First-principles data

Q: What does GGA-PBEsol give for Al2TaNbO8 (Cm, #8) ((100) biaxial strain, ε = -1%)?
A: The volume is 12 Å³ per atom.

Q: What does r2SCAN+rVV10 give for PtS2F2 (C2/m)?
A: The volume is 19 Å³ per atom.

Q: What does BEEF-vdW give for YSc3AlN5 (Imm2, #44)?
A: The volume is 12 Å³ per atom.

Task: estimate the rev-vdW-DF2 result for bismuth(III) bromide (P21/c, #14) (-0.5% strain applied along the [010] axis).
Answer: volume 35 Å³ per atom
Experiment gives unstrained BiBr3 (C2/m) a volume of 36.37 Å³/atom (diffraction).

Task: estimate the r²SCAN result for V5Tl (Cmmm, #65).
Answer: volume 15 Å³ per atom

Task: estimate the EAM (force field) result for Fe3Co3Ni (I4mm, #107) ((110) biaxial strain, ε = +2.4%).
Answer: volume 11 Å³ per atom

Task: estimate the GGA-PBEsol result for CaLaPd2As2 (P-3m1, #164).
Answer: volume 21 Å³ per atom

Task: estimate the r2SCAN-L result for Fe2Pt (P-3m1, #164) (pressurized to 5 GPa).
Answer: volume 13 Å³ per atom

Q: What does PET-MAD-S 1.6 (machine-learned potential) give for ordered Cd0.5Mg0.5S (I-42d, #122)?
A: The volume is 24 Å³ per atom.

Task: estimate the r²SCAN result for Ba2YAuO6 (P4/mmm) (P4/mmm order with 33% unlike pairs).
Answer: volume 15 Å³ per atom

Task: estimate the GGA-PBEsol result for NbW2Mo3Co7 (R3m, #160) ((0001) biaxial strain, ε = -3.6%).
Answer: volume 12 Å³ per atom

Task: estimate the PET-OMat-S+D3(BJ) (machine-learned potential) result for N3I (Cmc21) (at 4 GPa).
Answer: volume 16 Å³ per atom

Q: What does r²SCAN give for Cs2Mg2Zn6As3P3 (Fmm2, #42) (Fmm2 configuration, 47% heteroatomic pairs)?
A: The volume is 23 Å³ per atom.

Task: estimate the LDA result for L12 Ni3Fe.
Answer: volume 10 Å³ per atom
When it is measured, the volume is 11.14 Å³/atom (diffraction).

Task: estimate the MACE-MPA-0 (machine-learned potential) result for LaCoIr (Imma, #74) (pressurized to 5 GPa).
Answer: volume 17 Å³ per atom

Task: estimate the GFN1-xTB (tight binding) result for Ga4Al4P5As3 (Pmm2).
Answer: volume 22 Å³ per atom

Q: What does GGA-PBEsol give for silver orthothiophosphate (I-42m, #121) ((001) biaxial strain, ε = -2%)?
A: The volume is 21 Å³ per atom.
When unstrained Ag3PS4 (Pmn21) is measured, the volume is 21.32 Å³/atom (diffraction).

Task: estimate the GGA-PBEsol result for Ba2CoAuN (P4/mmm, #123) ((001) biaxial strain, ε = +0.5%).
Answer: volume 23 Å³ per atom

Q: What does r²SCAN give for ZrNb2VN4 (P2/m, #10) (alternating spin-up and spin-down (010) planes)?
A: The volume is 11 Å³ per atom.

Q: What does r2SCAN+rVV10 give for Sb2CuTe4 (P3m1)?
A: The volume is 30 Å³ per atom.

Task: estimate the HSE result for double perovskite Ba2MoNiO6 (remark: not the ground state).
Answer: volume 13 Å³ per atom
In experiments on it, the volume is 13.03 Å³/atom (diffraction).

Task: estimate the HSE result for Ti2RuNiBi2 (I-42d, #122) ((001) biaxial strain, ε = +1.6%).
Answer: volume 19 Å³ per atom

Q: What does GGA-PBEsol give for Ti6Ga2N (Fm-3m, #225)?
A: The volume is 14 Å³ per atom.

Task: estimate the GGA-PBEsol result for La4ZnPdN4 (Cmmm, #65).
Answer: volume 17 Å³ per atom

Q: What does GGA-PBEsol give for tetragonal scheelite bismuth orthovanadate (-1% strain applied along the [001] axis)?
A: The volume is 13 Å³ per atom.
As measured, unstrained BiVO4 (Pbcn) has a volume of 13.51 Å³/atom (diffraction).

Task: estimate the MACE-MPA-0 (machine-learned potential) result for corundum-type Mg4Ta2O9 ((0001) biaxial strain, ε = +1.5%).
Answer: volume 11 Å³ per atom
When unstrained Mg4Ta2O9 (P-3c1) is measured, the volume is 10.82 Å³/atom (diffraction).

Task: estimate the MS-PBEl result for PtNiAl2 (Fm-3m).
Answer: volume 13 Å³ per atom

Task: estimate the r2SCAN+D3(BJ) result for C5H7N3O3 (P21/c, #14) (pressurized to 6 GPa).
Answer: volume 7 Å³ per atom
In experiments on C5H7N3O3 (P21/c) at ambient pressure, the volume is 9.69 Å³/atom (200 K, diffraction).

Q: What does HSE give for La2PbTiO6 (R3)?
A: The volume is 16 Å³ per atom.

Task: estimate the LDA result for CsLiTlBi (R3m, #160).
Answer: volume 34 Å³ per atom

Task: estimate the rigid-ion Morse (force field) result for Mg2Zn5O7 (Imm2) (Imm2 order with 48% unlike pairs).
Answer: volume 12 Å³ per atom

Q: What does MEAM (force field) give for VPd3 (P63/mmc)?
A: The volume is 14 Å³ per atom.
Experimentally, VPd3 (I4/mmm) has a volume of 14.34 Å³/atom (diffraction).